Simulation summary

Within evGW0, trigonal As2CaO6 (P-31m) is found to have a computed electronic band gap of 7.17 eV. Within DFT-HSE06, CdInAlS4 (I-4) is found to have a computed electronic band gap of 3.17 eV. In experiments on CdInAlS4 (hexagonal), the band gap is 3.2 eV. trigonal GeO8P2Zn (P3_221) was studied in r²SCAN+rVV10, where its computed electronic band gap equals 4.29 eV. Within DFT-r2SCAN, tetragonal C2HfNb (I4_1/amd) is found to have a computed electronic band gap of 0.00 eV. CaFeSi4O10 (P4/ncc) was studied in r²SCAN+U, where its computed electronic band gap equals 3.69 eV. tetragonal In2IrO6 (P4_2/mnm) was studied in DFT-HSE06, where its computed electronic band gap equals 1.19 eV. Within DFT-HSE06, monoclinic AsGeN3 (P2_1) is found to have a computed electronic band gap of 4.06 eV. Within r²SCAN+rVV10, W3MoS8 (P-6m2) is found to have a computed electronic band gap of 0.95 eV. In experiments on Mo0.25W0.75S2 (alloy, P63/mmc), the band gap is 2.27 eV (1 layer, 300 K, scanning tunnelling spectroscopy). NiSn(BO3)2 (R-3) was studied in DFT-HSE06, where its computed electronic band gap equals 5.05 eV. Within DFT-HSE06, tetragonal CuNaO (I4/mmm) is found to have a computed electronic band gap of 2.66 eV. Within an optimally tuned hybrid with spin-orbit coupling, monoclinic C2CdO4 (P2_1/c) is found to have a computed electronic band gap of 6.66 eV. Within r²SCAN+U, monoclinic Mn4O13Sr7 (P2_1/c) is found to have a computed electronic band gap of 2.45 eV. monoclinic ordered CuGaSe1.5S0.5 (C2) was studied in DFT-HSE06, where its computed electronic band gap equals 1.54 eV. Measurements on CuGaSe1.5S0.5 (alloy, I-42d) find a band gap of 1.87 eV (experimental value quoted from Samanta). monoclinic ordered CdSiAs0.5P1.5 (C2) was studied in DFT-r2SCAN, where its computed electronic band gap equals 1.53 eV. cubic Ga3RuY (Pm-3m) was studied in DFT-r2SCAN, where its computed electronic band gap equals 0.00 eV. Within DFT-HSE06, orthorhombic BiRbTe3Zn (Cmcm) is found to have a computed electronic band gap of 0.93 eV.